DFT results

rhenium chloride (ReCl3) (R-3m) by vdW-DF2 => average volume per atom 27.5 Å³/atom [experiment: volume = 26.13 Å³/atom (diffraction)]
cubic SrF2 (Fm-3m) by RPBE => average volume per atom 17.7 Å³/atom [experiment: volume = 15.54 Å³/atom (diffraction)]
B2 ScPd by PET-OMATPES (a learned potential that was trained on r2SCAN), at its own relaxed structure and not DFT's => average volume per atom 18.0 Å³/atom [experiment: volume = 17.69 Å³/atom (diffraction)]
Zr5Pb3 (P63/mcm) by DFT (r2SCAN) => average volume per atom 23.6 Å³/atom [experiment: volume = 23.04 Å³/atom (diffraction)]
orthorhombic GeS by vdW-DF2 => average volume per atom 25.5 Å³/atom [experiment: volume = 20.54 Å³/atom (diffraction)]
Ru2Si3 (Pbcn) by SCAN => average volume per atom 13.5 Å³/atom [experiment: volume = 13.45 Å³/atom (diffraction)]
A15 V3Ir by DFT-PBE => average volume per atom 13.7 Å³/atom [experiment: volume = 13.70 Å³/atom (diffraction)]
Re4Si7 (Cm) by DFT-PBE => average volume per atom 13.9 Å³/atom
wurtz-stannite Li2CdGeS4 by revPBE => average volume per atom 22.6 Å³/atom [experiment: volume = 21.10 Å³/atom (296 K, diffraction)]
CsCl-type CsI (Pm-3m) by RPBE => average volume per atom 57.7 Å³/atom [experiment: volume = 47.62 Å³/atom (diffraction)]
wolframite-type MgWO4 (P2/c) by PBE+D3 => average volume per atom 11.1 Å³/atom [experiment: volume = 11.00 Å³/atom (diffraction)]
monoclinic WO2 by vdW-DF2 => average volume per atom 11.9 Å³/atom [experiment: volume = 11.09 Å³/atom (diffraction)]
ThSi2-type BaGe2 (I41/amd) by hybrid DFT (HSE06) => average volume per atom 28.2 Å³/atom [experiment: volume = 27.93 Å³/atom (diffraction)]
Ti3AlC2 (P63/mmc) by DFT-PBE => average volume per atom 12.8 Å³/atom
full-Heusler Ni2HfSn by rVV10 => average volume per atom 15.7 Å³/atom [experiment: volume = 15.19 Å³/atom (diffraction)]
YbAgGe (P-62m) by B3LYP => average volume per atom 22.7 Å³/atom [experiment: volume = 19.81 Å³/atom (diffraction)]
potassium zinc tin selenide (K2ZnSn2Se6) (P4/ncc) by vdW-DF-cx => average volume per atom 29.4 Å³/atom [experiment: volume = 29.55 Å³/atom (293 K, diffraction)]
A15 V3Si (Pm-3n) by B3LYP => average volume per atom 13.0 Å³/atom [experiment: volume = 13.03 Å³/atom (diffraction)]
cubic TaC by DFT-PBEsol => average volume per atom 10.9 Å³/atom [experiment: volume = 11.04 Å³/atom (diffraction)]
K2CuIn3Se6 (C2/c) by DFT-PBEsol => average volume per atom 28.8 Å³/atom [experiment: volume = 28.88 Å³/atom (293 K, diffraction)]
lead copper oxide (PbCu2O2) (C2/c) by optB88-vdW => average volume per atom 15.5 Å³/atom [experiment: volume = 15.08 Å³/atom (diffraction)]
Ba3Er2P4S16 (Pbcn) by RPBE => average volume per atom 27.6 Å³/atom [experiment: volume = 24.56 Å³/atom (293 K, diffraction)]
Nb3Ir intermetallic (Pm-3n) by LAK => average volume per atom 17.6 Å³/atom [experiment: volume = 16.92 Å³/atom (diffraction)]
hexagonal YAlO3 (P63/mmc) by revPBE => average volume per atom 12.2 Å³/atom [experiment: volume = 12.34 Å³/atom (diffraction)]